Calculated properties

| Compound | Space group | Functional | Elastic constant C33 [GPa] | Elastic constant C44 [GPa] | Elastic constant C66 [GPa] | lab value |
|---|---|---|---|---|---|---|
| NaNO2 | Imm2 | PBE0 | 61.0 | 13.3 | 11.2 | - |
| rock salt KCl | - | r²SCAN0 | 45.3 | 6.7 | 6.7 | C44 = 6.3 GPa (300 K) |
| CeAl2 | Fd-3m | optB86b-vdW | 160 | 41.0 | 41.0 | - |
| hcp Sc | - | GGA-PBE | 102 | 29.8 | 31.5 | C33 = 106.2 GPa (single crystal, 300 K), C44 = 27.7 GPa (hcp, single crystal, 298 K), C66 = 29.8 GPa (hcp, 300 K) |
| rock-salt RbBr | Fm-3m | vdW-DF-cx | 33.5 | 3.5 | 3.5 | C44 = 4.085 GPa (4.2 K) |
| pyrite-type NiS2 | Pa-3 | HSE | 178 | 66.2 | 66.2 | - |
| Ti3AlC2 | P63/mmc | optB86b-vdW | 301 | 123 | 142 | - |
| body-centered tetragonal NbO2 | I41/a | RPBE | 316 | 82.0 | 56.9 | C33 = 388 GPa (low-temperature phase (distorted rutile), single crystal, low temperature), C44 = 94 GPa (low-temperature phase (distorted rutile), single crystal, low temperature), C66 = 57 GPa (single crystal, 293 K) |
| Bi-I | - | RPBE | 15.3 | 5.5 | 18.4 | C33 = 38.1 GPa (trigonal, single crystal, 293 K, ultrasonic), C44 = 11.23 GPa (single crystal, 298 K, adiabatic), C66 = 19.41 GPa (290 K, ultrasonic pulse echo) |
| rock-salt EuS | Fm-3m | r²SCAN0 | 130 | 28.8 | 28.8 | C44 = 27 GPa (ultrasonic velocity) |
| uvarovite garnet Ca3Cr2Si3O12 | - | vdW-DF-cx | 294 | 79.7 | 79.7 | C44 = 84 GPa (uvarovite, garnet, single crystal, 298 K) |
| KAl3(SO4)2(OH)6 | R-3m | r²SCAN+D4 | 76.6 | 49.2 | 73.8 | - |
| RbTiO(PO4) | Pna21 | MS2 | 174 | 57.4 | 47.3 | - |
| MgCr2O4 | Cmcm | SCAN | 394 | 138 | 131 | - |
| LaPO4 | P21/c | revTPSS | 174 | 44.3 | 45.7 | - |
| fcc Ni | - | RPBE | 255 | 122 | 122 | C44 = 124.7 GPa (cubic, single crystal, 298 K) |
| calcite CaCO3 | - | GGA-PBEsol | 86.1 | 34.2 | 45.6 | C33 = 85.2 GPa (Brillouin spectroscopy), C44 = 32.65 GPa (calcite, single crystal, 298 K), C66 = 43.3 GPa (calcite, single crystal) |
| D03 Fe3Ga | Fm-3m | MS2 | 225 | 145 | 145 | - |
| rock-salt PbSe | Fm-3m | vdW-DF3-opt2 | 134 | 16.7 | 16.7 | C44 = 15.91 GPa (298 K) |
| A15 Nb3Sn | - | LDA | 244 | 36.8 | 36.8 | C44 = 40.8 GPa (300 K) |
| spinel Sn3N4 | Fd-3m | PBE+D3 | 254 | 128 | 128 | - |
| fcc Ir | Fm-3m | AM05 | 658 | 292 | 292 | C44 = 270 GPa (0 K) |
| A15 V3Ge | Pm-3n | r²SCAN | 294 | 61.2 | 61.2 | C44 = 69.55 GPa (A15, single crystal, 298 K) |
| Ni3Sn4 | C2/m | HSE | 182 | 76.9 | 54.1 | - |